DFT results

DFT (PBEsol) run on CaMgCu (P31m), Pt substituting for Cu (next to 3 Ca and 6 Mg), 1 in 18 finished: density of states within about 0.4 eV of the Fermi level = 0.601 states/eV per atom
DFT (PBEsol) run on Ag2Te2S(010) (C2/m), film 6.4 angstroms in thickness finished: surface energy = 0.33 J/m2
HSE06 hybrid DFT run on TlLuPo2(11-20) (R-3m), film 6.6 angstroms in thickness finished: theoretical smallest direct gap = 1.153 eV
GAM run on Sn2Pd4Ca3 (C2/m), point defect Ga_Sn, 1 in every 8 substituted finished: density of states within about 0.4 eV of the Fermi level = 0.499 states/eV per atom
r2SCAN meta-GGA run on ordered Ge0.2Si0.8 (I41/a), point defect Sb_Ge, 1 in every 8 substituted finished: substitution energy = 1.06 eV
r2SCAN+rVV10 run on SbSe2 (P-3m1) finished: volume = 26.5 Å³/atom
HSE06 hybrid DFT run on Bi2O2Te (I4/mmm) finished: lattice constant a = 3.968 Å, lattice constant c = 12.76 Å; vs measured: a = 3.98, c = 12.7 Å (tetragonal layered)
HISS run on Bi2SO6(001) (C2/c), film 15.6 angstroms in thickness finished: theoretical smallest direct gap = 5.120 eV
PBEsol+DMFT run on chalcopyrite AlAgTe2, vanadium-for-aluminum substitution, 1 in every 8 substituted finished: largest lasting moment of a d shell in the paramagnet = 2.281 μB, largest instantaneous moment of a d shell = 2.582 μB
PBEsol+DMFT run on V4CP2N (P-3m1), neutral point defect Va_N, 32-atom supercell finished: largest lasting moment of a d shell in the paramagnet = 0.210 μB, largest instantaneous moment of a d shell = 1.840 μB
DFT (PBEsol) run on HgGeSe (P3m1) finished: bulk modulus = 33 GPa
DFT-LDA run on MgNiP (P4/nmm) (remark: doubtful: it includes the strain energy of another functional's geometry) finished: energy of formation = -0.68 eV/atom
HSE06 hybrid DFT run on Pt3Zr5 (P63/mcm), point defect Hf_Zr (8-fold site), 1 in every 20 substituted finished: density of states within about 0.4 eV of the Fermi level = 0.637 states/eV per atom
PET-MAD-S 1.6+D3(BJ) (machine-learned potential) run on ZnBeSe2 (Pmc21) finished: volume = 19.5 Å³/atom
r2SCAN meta-GGA run on PdNiHf10 (C2/m) finished: mean distance from Pd to its 8 nearest neighbours = 2.852 Å, mean distance from Ni to its 8 nearest neighbours = 2.801 Å
DFT-LDA run on Al3Ga2In2Sb7 (Imm2), point defect B_Al (site 1 of 2), 1 in every 6 substituted finished: theoretical gap between filled and empty levels = 0.121 eV
r2SCAN meta-GGA run on AgYSTe (P21) finished: elastic Debye temperature = 240.6 K
r2SCAN+D3(BJ) run on VZrO4 (C2/m), point defect F_O (site 2 of 4), doped with 4.17% fluorine finished: net spin moment of the cell = 7 μB, largest spin moment on one atom = 1.573 μB
r2SCAN meta-GGA run on Ag2Ba4N (P21/m) finished: theoretical band gap = 0.00 eV
optB86b-vdW run on TiHf2Zr3Ge2P (Amm2) (remark: doubtful: it includes the strain energy of another functional's geometry) finished: energy of mixing from Zr3Ti3Ge2P and Zr3Hf3Ge2P in the P-62m structure = 6.592 meV/atom
r2SCAN+D3(BJ) run on Sn2MgO3 (Pmm2) finished: volume = 17.1 Å³/atom
DFT-LDA run on Cu2CdSnTe4 (I-42m), Mg substituting for Cu, 1 in 8 finished: substitution energy = -1.33 eV
r2SCAN+SOC run on PdAu6In2 (C2/m), (100) surface, 8.9 Å film (remark: doubtful) finished: density of states within about 0.2 eV of the Fermi level = 0.280 states/eV per atom
r2SCAN meta-GGA run on LiLa2FeO6 (R-3), F substituting for O, 1 in 24 (remark: not the ground state) finished: theoretical widest gap near the Fermi level = 0.998 eV, theoretical gap between filled and empty levels = 0.000 eV